Benchmark for shandite Co3Sn2S2

Lattice constant a
- calculated, PBE: 5.387 Å
- calculated, B3LYP: 5.614 Å
- calculated, rVV10: 5.446 Å
- calculated, LDA: 5.242 Å
- calculated, AM05: 5.28 Å
- calculated, r2SCAN: 5.361 Å
- calculated, r2SCANh: 5.437 Å
- calculated, revPBE+D3: 5.28 Å
- calculated, PBEsol: 5.291 Å
- calculated, r2SCAN0: 5.477 Å
- calculated, PBE0: 5.451 Å
- calculated, vdW-DF-cx: 5.309 Å
- calculated, HSE06: 5.456 Å
- calculated, BEEF-vdW: 5.422 Å
- measured: 5.361 Å (rhombohedral, 180 K)
- measured: 5.367 Å (rhombohedral)
- measured: 5.364 Å (298 K, neutron powder diffraction)
- measured: 5.369 Å (rhombohedral, 300 K)

Net moment
- calculated, PBE+U: 0.44 μB/atom
- calculated, PBE0: 0.429 μB/atom
- calculated, revPBE+D3: 0.143 μB/atom
- calculated, HSEsol: 0.429 μB/atom
- calculated, HSE06+D3: 0.429 μB/atom
- calculated, BEEF-vdW: 0.143 μB/atom
- calculated, r2SCAN: 0.143 μB/atom
- calculated, HSE06: 0.143 μB/atom
- calculated, PBEsol: 0.135 μB/atom
- calculated, PBE: 0.143 μB/atom
- calculated, PBE+D3: 0.143 μB/atom
- calculated, LDA: 0.105 μB/atom
- calculated, vdW-DF-cx: 0.143 μB/atom
- calculated, LAK: 0.435 μB/atom
- measured: 0.124 μB (saturation moment per atom, shandite, single crystal)

Lattice constant c
- calculated, r2SCAN0: 13.37 Å
- calculated, vdW-DF3-opt2: 13.06 Å
- calculated, PBE0: 13.3 Å
- calculated, r2SCAN: 13.02 Å
- calculated, rev-vdW-DF2: 13.09 Å
- calculated, LAK: 13.73 Å
- calculated, PBE+D3: 12.99 Å
- calculated, B3LYP: 13.54 Å
- calculated, r2SCAN+D3: 12.94 Å
- calculated, PBE: 13.16 Å
- calculated, HSE06: 13.32 Å
- calculated, HSE06+D3: 13.1 Å
- calculated, PBEsol: 12.98 Å
- calculated, LDA: 12.85 Å
- measured: 13.189 Å (powder XRD)
- measured: 13.193 Å (295 K, powder neutron diffraction)
- measured: 13.139 Å (rhombohedral, 110 K)